Simulation summary

(0 1 0)-oriented C1 Ge2 Si2 Sn1 surface (Imm2), 5.8 Å thin film | DFT (LDA) | workfunction 4.9 eV
zinc-blende AlAs (F-43m), (110) surface, 12.0 Å film | revPBE+D3(BJ) | CBM depth below vacuum 4.3 eV; vs expt.: AlAs (zincblende, F-43m): electron affinity = 3.51 eV (298 K)
arsenic triselenide (C2/m) | PBE+D3(BJ) | average volume per atom 23 A^3/atom; vs expt.: volume = 23.13 Å³/atom (diffraction)
Mo1 Re1 S4 (Cm) | PBE+D3(BJ) | average volume per atom 17 A^3/atom